Computed values

According to AM05, Hf₂CSb in P6₃/mmc, no. 194 has a density of states within about 0.2 eV of the Fermi energy of 0.433 states/eV per atom. At the DFT-PBEsol level, LaPtSb in P63/mmc shows a V/N of 24.6 Å^3/atom. According to DFT-PBEsol, TiMn₇Ge₄ in C2/m, no. 12 has an isotropic Poisson ratio (VRH) of 0.371, a longitudinal wave speed cL in a polycrystal of 5.330 km/s, a transverse elastic wave velocity in the polycrystal of 2.412 km/s and a Debye characteristic temperature from elastic data of 349.7 K. At the MS-PBEl level, HfV₂Si₆ in C222, no. 21 shows a V/N of 13.8 Å^3/atom. At the SG4 level, alpha-VIr (uniaxial strain ∥ [010]: +1.2%) shows a density of states within about 0.2 eV of the Fermi energy of 0.700 states/eV per atom, a Fermi velocity averaged over the Fermi surface of 2.632 10⁵ m/s, a strain energy of 1.575 meV per atom and a tension-positive uniaxial stress of 3.283 GPa. According to PET-OMat-S (machine-learned potential), Ta2PtTi3 in R-3m (remark: without LO-TO splitting) has a highest Γ-point phonon frequency of 404 cm^-1. According to HISS, Pb₂SnSSe₂ in P-3m1, no. 164 (biaxially strained by -2% in the (10-10) plane) has a V/N of 26.9 Å^3/atom. At the DFT-HSE06 level, Cd₂OSe in Pnma, no. 62 (lattice parameters set to Cd₂OS values) shows a computed energy band gap of 0.44 eV. According to r²SCAN+rVV10, BaCu₂ in Fd-3m, no. 227 has a density of states within about 0.2 eV of the Fermi energy of 0.340 states/eV per atom. According to vdW-DF-cx, MnFe₂Ga in Fm-3m, no. 225 (lattice parameters set to MnFe₂Si values) has a computed energy band gap of 0.00 eV. Experimentally, unstrained MnAlGe (P4/nmm) has a band gap of 0 eV (metallic, no gap). At the PBEsol+SOC level, Cu2Sb-type MnAlGe in P4/nmm, no. 129 (uniaxially strained by +2% along [001], zero transverse strain) shows a computed energy band gap of 0.00 eV. At the DFT-r2SCAN level, NbPt₃ in Pm-3m, no. 221 shows a crystal density of 17.95 g/cc, a mean NN distance of 2.810 Å, a unit-cell parameter a of 3.974 Å and an average distance from the Pt site to its 12 nearest neighbors of 2.810 Å.